DFT results

crystal; symmetry; case; theory; remark; result; experimental value
Sr2NiO4; I4/mmm; spins ferromagnetic; PBEsol; -; cell volume per atom 13 Å^3/atom; -
Mn2Fe5Ni; Imm2; -; PBEsol; -; calculated bandgap energy 0.0 eV; -
Hf2VS6; R-3; +3% biaxial strain in the (0001) plane; HSE06+D3(BJ); doubtful: the run may have ended in a false, metastable or unconverged electronic or spin state; calculated bandgap energy 0.0 eV; -
Mn3Ga2Si; Cmmm; on the lattice of Mn3Al2Si; HSEsol; -; "D(E) averaged from about 0.2 eV below to about 0.2 eV above E_F 0.405 states/eV per atom; spin polarisation of the electronic states near the Fermi level -35.13 %; maximum local spin moment 3.836 μ_B"; -
rhombohedral Ba2PBr; R-3m, No. 166; -; SevenNet-l3i5 (machine-learned potential); -; formation energy per atom -1.6 eV atom⁻¹; -
hexagonal Mg4IrPtAl2; P-6m2, No. 187; -1% (0001) biaxial strain; PET-OMAD-S (machine-learned potential); -; cell volume per atom 17 Å^3/atom; -
rhombohedral Cu2RhCl6; R-3, No. 148; -; r²SCAN+D3(BJ); -; net spin moment 0.1 μB/atom; -
Cd5HgO6; C2/m; -; MACE-MPA-0 (machine-learned potential); -; formation energy per atom -1.0 eV atom⁻¹; -
cubic MgZrIrCo; P-43m, No. 215; -; r2SCAN; doubtful; energy relative to the F-43m ordering -16.20 meV/atom; -
monoclinic Mn2Fe5Pd3; P2/m, No. 10; -; r2SCAN; -; "D(E) averaged from about 0.2 eV below to about 0.2 eV above E_F 0.570 states/eV per atom; spin polarisation of the electronic states near the Fermi level -44.37 %; maximum local spin moment 3.363 μ_B"; -
monoclinic Ti6C3S2; C2/m, No. 12; +1% (100) biaxial strain; r2SCAN; -; "D(E) averaged from about 0.4 eV below to about 0.4 eV above E_F 0.500 states/eV per atom; strain energy per atom 2.343 meV/atom; mean in-plane normal stress in the tension-positive convention 2.826 GPa"; -
orthorhombic TiTaCr; Imma, No. 74; -; LDA; -; D(E) averaged from about 0.2 eV below to about 0.2 eV above E_F 0.919 states/eV per atom; -
RbCaF3; Pm-3m; -; PBEsol; -; cell volume per atom 18 Å^3/atom; volume = 17.56 Å³/atom (diffraction)
Sr4Zn8SnGeSi6; I-42m; at 5 GPa; r2SCAN; -; volume change -6.222 %; -
monoclinic C4H10F4GeS2; P2_1/c, No. 14; under an applied pressure of 6 GPa; r²SCAN+D3(BJ); -; calculated bandgap energy 5.1 eV; -
MnCo4Fe4; I4/mmm; -; r2SCAN; doubtful: it relaxed to a cell whose proportions differ from the given one's by over 8%; "D(E) averaged from about 0.2 eV below to about 0.2 eV above E_F 0.588 states/eV per atom; spin polarisation of the electronic states near the Fermi level -56.24 %; second-order elastic constant C11 393.5 GPa; second-order elastic constant C12 46.12 GPa; second-order elastic constant C13 120.3 GPa; second-order elastic constant C33 259.7 GPa"; -
tetragonal Y5NiS4; I4/m, No. 87; -; PBEsol; -; bulk modulus B 94 GPa; -
FeNb2S6; Cc; -; mTASK; -; net spin moment 0.0 μB/atom; -
tetragonal Nb5Ru; P4/mmm, No. 123; -; HSE06; -; calculated bandgap energy 0.0 eV; -
Pb2TiBiSe6; R-3; -3% biaxial strain in the (0001) plane, other dimensions held; MS1; -; D(E) averaged from about 0.2 eV below to about 0.2 eV above E_F 0.465 states/eV per atom; -
monoclinic C8H7NSe2; P2_1, No. 4; -; r²SCAN+D3(BJ); -; formation energy per atom 0.0 eV atom⁻¹; -
TiCuB; P-3m1; -; PBEsol; -; cell volume per atom 11 Å^3/atom; -
rhombohedral La4NiAg2Ga; R-3m, No. 166; -; r2SCAN; -; D(E) averaged from about 0.2 eV below to about 0.2 eV above E_F 0.707 states/eV per atom; -
rhombohedral Sc4RuAu2Ga; R-3m, No. 166; -; PBEsol; -; bulk modulus B 117 GPa; -